Calculated properties

According to PBEsol+DMFT, Au₄MnNiGe₂S₈ (Amm2) has a largest lasting moment of a d shell in the paramagnet of 4.395 μB and a largest instantaneous moment of a d shell of 4.449 μB.
According to optB88-vdW, Au₂CuTiTe₄ (I4̄2m) (remark: doubtful: it includes the strain energy of another functional's geometry) has an energy of formation of -0.14 eV/atom.
At the MS-PBEl level, KSmTe₂ (R3̄m) shows a density of states within about 0.2 eV of the Fermi level of 1.097 states/eV per atom, a mean Fermi velocity of 1.126 10⁵ m/s, a spin polarisation near the Fermi level of 96.78 % and a largest spin moment on one atom of 5.235 μB.
At the GGA-PBEsol level, ordered PbZr₀.₅Ti₀.₅N₂ (P4mm) shows a volume of 15.1 Å³/atom.
According to GGA-PBEsol, Mg2Cu3SbO6 (R-3c) has a calculated band gap of 1.06 eV.
According to HSE, elpasolite cesium sodium scandium chloride (biaxial ε∥ = -1%, (001) plane) has a volume of 29.4 Å³/atom.
According to r²SCAN, MnNi5Ga6 (Immm) (+1% biaxial strain in the (001) plane) (remark: not the ground state; doubtful: it relaxed to a cell whose proportions differ from the given one's by over 8%) has a volume of 12.4 Å³/atom.
According to GGA-PBEsol, orthorhombic calcium zirconium oxide (Pnma) (-1.6% [010] uniaxial strain) has a volume of 12.6 Å³/atom. As measured, unstrained CaZrO3 (Pnma) has a volume of 12.87 Å³/atom (diffraction).
At the rVV10 level, TiVSn₂S₈ (P3̄m1) (biaxial ε∥ = -3.6%, (0001) plane) shows a net moment of 0.08 μB/atom.
At the rVV10 level, C₉H₈BrNO (P1̄) shows a lowest optical phonon at the zone centre (negative if imaginary) of 46.72 cm⁻¹.
At the HISS level, ordered Mg₀.₅Cd₀.₅Zn₂Rh₄Si (I4/mmm) shows a density of states within about 0.4 eV of the Fermi level of 0.228 states/eV per atom.
At the vdW-DF3-opt2 level, Ba₂BiH (P4/nmm) shows an elastic Debye temperature of 188.2 K.